First-principles data

[r2SCAN+D3(BJ)-ATM] Na₃WMo₂O₆ (C2/m) (remark: doubtful: it includes the strain energy of another functional's geometry): ΔEf = -1.82 eV atom⁻¹
[PBEsol+D3(BJ)] Ga₂AsI (Cm), two-dimensional structure, thickness of 2 layers: DOS near EF (about ±0.2 eV) = 0.138 states/eV per atom
[rev-vdW-DF2] 3R-NbS2 (R3m), sheet, 2 layers: workfunction = 6.32 eV
[PBE] MgZnSe2 (P-4m2), Fe substituting for Mg, 12.5% Fe: M_tot per cell = 4.001 μB, largest local spin magnetic moment μ_spin = 3.279 μB
[SevenNet-l3i5+D3(BJ) (machine-learned potential)] ScZnInO₄ (R3m): bulk modulus B0 = 145 GPa
[PET-MAD-S 1.6 (machine-learned potential)] Hf2ZrNbN4 (Cmmm), neutral C interstitial, 32-atom cell, from the pure elements: E_f = 6.93 eV
[vdW-DF-cx] yttrium tritelluride (YTe₃) (Cmcm), two-dimensional structure, thickness of 2 layers: workfunction = 4.96 eV
[HSE06] B1 lead sulphide, (110)-oriented surface, thickness t = 4.2 Å: conduction band minimum below the vacuum level = 2.83 eV [observed: PbS (Fm-3m): electron affinity 4.6 eV (300 K)]
[PBEsol] ZrVNi4 (C2/m), (100) surface, 15.5 Å film: γ_surf = 2.38 J/m^2
[PBE] chromium(III) nitride (CrN) (I4/mmm), neutral vacant chromium site, cell size N_atoms = 32: DOS near EF (about ±0.4 eV) = 0.650 states/eV per atom, DOS spin polarization near EF = 5.25 %, M_tot per cell = 1.586 μB, largest local spin magnetic moment μ_spin = 1.986 μB
[PBE] W3MoS7Se (P3m1), Sb substituting for S (site 3 of 7), 4.76% Sb: theoretical width of the largest electronic gap close to EF = 0.476 eV, theoretical occupied-unoccupied gap = 0.000 eV
[PBE+D3] tetragonal tin(II) oxide, two-dimensional structure, thickness of 4 layers: conduction band minimum below the vacuum level = 3.95 eV [observed: SnO (P4/nmm): electron affinity 3.8 eV (printed film about 4 nm thick, UPS)]
[r2SCAN] Al5BO (C2): DOS near EF (about ±0.4 eV) = 0.091 states/eV per atom, B₆O–Al₆O mixing energy (R3̄m endmembers as reference) = 106.4 meV/atom
[SCAN] aluminum orthotantalate (AlTaO₄) (P2/c), (001)-oriented surface, thickness t = 4.9 Å (remark: doubtful: it includes the strain energy of another functional's geometry): γ_surf = 1.53 J/m^2
[PBE] TaWMo (P3m1): DOS near EF (about ±0.2 eV) = 0.474 states/eV per atom
[rev-vdW-DF2] GeBi2Se2Te2 (R3m): hole eff. mass (directional harmonic avg.) = 0.878 m_e
[rVV10] WTiMo₂Te₈ (Cm): DOS near EF (about ±0.4 eV) = 0.417 states/eV per atom
[LDA] AuSn3 (P4/mmm), (110) surface, 6.3 Å film: workfunction = 4.41 eV
[PBEsol] A-type yttrium(III) oxide (P3̄m1), neutral interstitial yttrium, cell size N_atoms = 30: max. displacement of host atoms = 0.286 Å
[MACE-MPA-0 (machine-learned potential)] T′-Nd2CuO4 (I4/mmm): V/N = 13.9 Å³ per atom [observed: volume 13.45 Å³/atom (20 K, diffraction)]
[PBE] LaNiSi (I4₁md) (remark: doubtful: it includes the strain energy of another functional's geometry): ΔEf = -0.71 eV atom⁻¹
[r2SCAN] FeB4 (Pnnm): DOS near EF (about ±0.2 eV) = 0.304 states/eV per atom
[LDA] Mg₃Cd₂ZnSe₆ (Cm), phosphorus-for-selenium substitution (site 5 of 6), with 8.33% phosphorus: theoretical width of the largest electronic gap close to EF = 1.429 eV, theoretical occupied-unoccupied gap = 0.000 eV
[PW91] Ga₃SbTe₆, two-dimensional structure (remark: doubtful): conduction band minimum below the vacuum level = 4.63 eV